Computed values

[GGA-PBEsol] rock-salt ScBi (Fm-3m), -0.5% uniaxial strain along [111]: volume = 26.2 Å³ per atom
[RPBE] TaNbCN (P3m1), +1.2% uniaxial deformation along [0001]: calculated band gap = 0.00 eV
[GGA-PBEsol] Cu2CoSnSe4 (Fmm2), -1.5% uniaxial strain along [001]: volume = 21.7 Å³ per atom [measured: unstrained Cu2CoSnSe4 (I-42m): volume 22.72 Å³/atom (diffraction)]
[PET-MAD-S 1.6 (machine-learned potential)] CuInO2 (P3m1), under an applied pressure of 4 GPa: volume = 13.2 Å³ per atom [measured: CuInO2 (R-3m) at ambient pressure: volume 13.60 Å³/atom (diffraction)]
[TPSS] CrTiNbN3 (P3m1): density of states within about 0.4 eV of the Fermi level = 0.388 states/eV per atom, spin polarisation near the Fermi level = -10.01 %, largest spin moment on one atom = 2.319 μB
[r²SCAN] V3Te4 (P6_3/m): density of states within about 0.4 eV of the Fermi level = 0.584 states/eV per atom
[HSE06@PBE] InLiZnS2 (I-4m2): calculated band gap = 2.12 eV
[GGA-PBEsol] HfVS4 (Cmmm): density = 5.044 g/cm³, mean distance to the nearest neighbour = 2.371 Å, lattice constant a = 8.275 Å, lattice constant b = 8.339 Å, lattice constant c = 3.413 Å, mean distance from the S site to its 3 nearest neighbours = 2.420 Å
[GGA-PBEsol] CoNi2Sn6 (I4/mmm), (001)-plane biaxial strain: -1.6%: lattice constant a = 4.290 Å, lattice constant c = 18.76 Å, density = 8.550 g/cm³, mean distance to the nearest neighbour = 2.644 Å, shortest distance from Sn to its first shell of neighbours = 2.639 Å, longest distance from Sn to its first shell of neighbours = 3.152 Å
[GGA-PBE] Ni2AgCuIn2 (Amm2): volume = 18.2 Å³ per atom
[PET-OMAD-S (machine-learned potential)] Cd3Mg3S4Se2 (P3m1): energy of formation = -0.97 eV per atom
[vdW-DF-cx] Mn2FeNi3 (Pmmm), -2% uniaxial deformation along [100]: calculated band gap = 0.00 eV
[GGA-PBEsol] WReS2Se2, nanosheet: mean distance to the nearest neighbour = 2.425 Å, height between the outermost atoms = 3.434 Å, lattice constant a = 3.150 Å, lattice constant b = 5.551 Å, mean distance from the W site to its 6 nearest neighbours = 2.477 Å
[GGA-PBEsol] KScIrO4 (I4mm): density of states within about 0.2 eV of the Fermi level = 0.656 states/eV per atom
[GW (G0W0 from PBE)] SnGeSe2 (Pmn2_1): calculated smallest direct gap = 1.096 eV
[r²SCAN] Cd2STe (P3m1), +3% biaxial strain in the (0001) plane, other dimensions held: energy relative to the unstrained cell = 16.94 meV/atom, mean in-plane stress, positive in tension = 2.806 GPa
[GGA-PBE] MgCNi3 (Pm-3m), +1.6% uniaxial deformation along [001]: density of states within about 0.2 eV of the Fermi level = 0.881 states/eV per atom, energy relative to the unstrained cell = 2.190 meV/atom, uniaxial stress, positive in tension = 3.959 GPa
[MACE-MPA-0 (machine-learned potential)] CaSrNb2O6 (Pmm2): volume = 13.5 Å³ per atom
[revPBE] Fe4N (Pm-3m): density of states within about 0.2 eV of the Fermi level = 1.278 states/eV per atom, spin polarisation near the Fermi level = -34.98 %, largest spin moment on one atom = 2.925 μB [measured: ordered moment 2 μB (for Fe, face-centre site)]
[GGA-PBE] AgAl5S8 (F-43m): energy of formation = -0.96 eV per atom
[MACE-MPA-0 (machine-learned potential)] Mg2Zn3O5 (R3m): volume = 12.3 Å³ per atom
[GGA-PBE] MgLu2C2 (P-3m1): density of states within about 0.2 eV of the Fermi level = 0.049 states/eV per atom
[GGA-PBEsol] Ga2NP (R3m), cell parameters taken from Al2NP: mean distance to the nearest neighbour = 2.043 Å, mean distance from the Ga site to its first shell of neighbours = 2.032 Å
[rev-vdW-DF2] ScGaN2 (R-3m): volume = 10.6 Å³ per atom
[rSCAN] wurtzite ZnSe (P6_3mc), input structure: wurtzite (B4): volume = 22.7 Å³ per atom [measured: volume 22.39 Å³/atom (diffraction)]
[LDA] ScIn3N4 (Pm-3m), +2.4% uniaxial deformation along [111]: energy relative to the unstrained cell = 6.973 meV/atom, uniaxial stress, positive in tension = 7.770 GPa
[GGA-PBE] S (P3_121): density = 1.564 g/cm³, mean distance to the nearest neighbour = 2.071 Å, lattice constant c = 4.406 Å, mean distance from the S site to its 2 nearest neighbours = 2.071 Å [measured: S (Fddd): density 2.06 g/cm³ (specific gravity)]
[GGA-PBE] willemite-II Si3N4: calculated smallest direct gap = 4.266 eV [measured: Si3N4 (c (cubic), Fd-3m): band gap 4.8 eV]
[PET-OMat-S (machine-learned potential)] wurtzite InSb (P6_3mc), (11-20)-plane biaxial strain: +2%: volume = 37.5 Å³ per atom [measured: unstrained InSb (F-43m): volume 33.98 Å³/atom (diffraction)]
[GGA-PBE] CSi2 (P3m1): energy of formation = 0.54 eV per atom
[r2SCAN+D3(BJ)] Na4CuO3 (Cc): net moment = 0.12 μB per atom
[WC] TaNbC2 (P4/mmm): energy of formation = -0.67 eV per atom